Computed values

With r2SCAN, we obtain for Li2RhIr (P-6m2) (remark: the magnetic order is undecided) a net magnetic moment μ of 0.1 μ_B/atom.
With r2SCAN, we obtain for CsCl-type AgCd a net magnetic moment μ of 0.0 μ_B/atom.
With HSE06, we obtain for BaCrF8 (P-1) a calculated band gap E_g of 0.4 eV.
With r²SCAN+rVV10, we obtain for CsP2 (P21/m) a ΔE_f of -0.5 eV/atom.
With r²SCAN+rVV10, we obtain for caesium dichloroiodide (CsICl2) (Pnma) a mean atomic volume of 35 Å3/atom. In experiments on CsICl2 (R-3m), the volume is 35.27 Å³/atom (diffraction).
Calculations on indium monobromide (InBr) (I41/amd) with HSE06+D3 yield a calculated band gap E_g of 1.3 eV. Experiment gives InBr (Cmcm) a band gap of 2.13 eV (an indirect exciton gap, at 2 K, by wavelength-modulated absorption, on a single crystal).
Calculations on SrCu2 (P6/mmm) with r²SCAN+rVV10 yield a ΔE_f of 0.0 eV/atom.
With r²SCAN, from the optical spectrum, we obtain for CaMg4Pd (Pmma) a free-carrier plasma frequency ω_p of 5.19 eV.
Calculations on Zn2TeCl2O3 (P21/m) with a learned potential, on a structure that the potential relaxed and DFT didn't yield a MLIP-relaxed volume (no DFT relaxation) of 16.95 Å3/atom, a formation energy from a machine-learning potential on its own relaxed structure without DFT relaxation of -1.439 eV/atom and a ML-potential decomposition energy (negative if stable, structure relaxed by the potential and not by DFT) of 25 meV atom⁻¹. In experiments on Zn2TeCl2O3 (Pccn), the volume is 19.34 Å³/atom (123 K, diffraction).
With r2SCAN, we obtain for PbCdGeS4 (I-4) an ion-clamped dielectric constant (r²SCAN) of 7.37.
With r²SCAN+rVV10, we obtain for technetium trioxide fluoride (TcO3F) (P21/c) a calculated band gap E_g of 3.3 eV.
Calculations on CsKF2 (Fm-3m) with r²SCAN+rVV10 yield a calculated band gap E_g of 7.4 eV.
Calculations on Mn3SnH (Pm-3m) with r2SCAN yield an rms Fermi velocity of 4.07 10⁵ m/s.
With linear response in r²SCAN, we obtain for scandium digermanide (ScGe2) (Cmcm) an electron-phonon coupling constant λ of 0.50.
Calculations on TlAlMo2O8 (P-3m1) with r2SCAN yield a ΔE_f of -2.3 eV/atom.
With r2SCAN, we obtain for K2S2O7 (C2) a net magnetic moment μ of 0.0 μ_B/atom.
With HSE06, we obtain for KTl2NbTe4 (I-42m) a calculated band gap E_g of 1.8 eV.
With phonons alone in PBEsol, at 300 K, we obtain for ScZr2N3 (I4/mmm) a 300 K mean free path of conduction electrons of 8.6 nm.
With r2SCAN, we obtain for hydrogen bromide phase III (Cmc21) a mean atomic volume of 24 Å3/atom. Experimentally, it has a volume of 23.36 Å³/atom (diffraction).
With HSE06, we obtain for Hg2CdSnF6 (Pnnm) a calculated band gap E_g of 3.2 eV.
Calculations on Ag2SbTe3 (P-3m1) with r²SCAN+rVV10 yield a total solar absorptance of a smooth, flat surface of 39 %, a localized surface plasmon resonance quality factor −ε_1/ε_2 at 633 nm of 0.00, a 633 nm reflectivity of 57 %, a T_vis (daylight, 10 nm thick film) of 12 %, an absolute reflectance anisotropy between polarizations at 633 nm of 15 points and an imaginary part of the interband dielectric function averaged over 800–2500 nm of 20.5.
Calculations on Ca3Be3W2O12 (Ia-3d) with r2SCAN yield a ΔE_f of -2.9 eV/atom.
With r2SCAN, we obtain for MoTeSe (Pnma) a mean atomic volume of 25 Å3/atom.
With r2SCAN, we obtain for AgAu2Zn (Fm-3m) a ΔE_f of -0.1 eV/atom.
Calculations on LaRu2GeP (I4mm) with optB86b-vdW yield a net magnetic moment μ of 0.0 μ_B/atom.
Calculations on RbAuTe (Cmcm) with r²SCAN+rVV10 yield a crystallographic density D_x of 5.82 g/cc and an E_coh per atom of 3.10 eV/atom.
With a learned potential, quasi-harmonic to first order, on a structure that the potential relaxed and DFT didn't, we obtain for YSi (Cmcm) a thermal expansion coefficient along the c axis at 300 K from a machine-learned potential of 11.0 ppm/K.
Calculations on Na4AuCd (I422) (wavelength: 633, thickness: 10) with PBEsol, for the best-conducting or the mean polarisation yield a lowest plasmon resonance energy (max-conductivity or avg. polarization) of 7.15 eV.
With HSE06, we obtain for NiSe6I2 (P-1) a calculated band gap E_g of 1.6 eV.
Calculations on orthorhombic silver(I) sulfate with r2SCAN yield a net magnetic moment μ of 0.0 μ_B/atom.
Calculations on Sr2ZnTeO6 (I4/m) with HSE06 yield a calculated band gap E_g of 3.6 eV. In experiments on Sr2ZnTeO6 (C2/m), the band gap is 4.14 eV (powder, 298 K, diffuse reflectance).
With r2SCAN, we obtain for Y2NiGa3 (P3m1) a total solar absorptance of a smooth, flat surface of 44 %, a localized surface plasmon resonance quality factor −ε_1/ε_2 at 633 nm of 0.00, a 633 nm reflectivity of 58 %, a T_vis (daylight, 10 nm thick film) of 23 %, an absolute reflectance anisotropy between polarizations at 633 nm of 11 points and an imaginary part of the interband dielectric function averaged over 800–2500 nm of 35.3.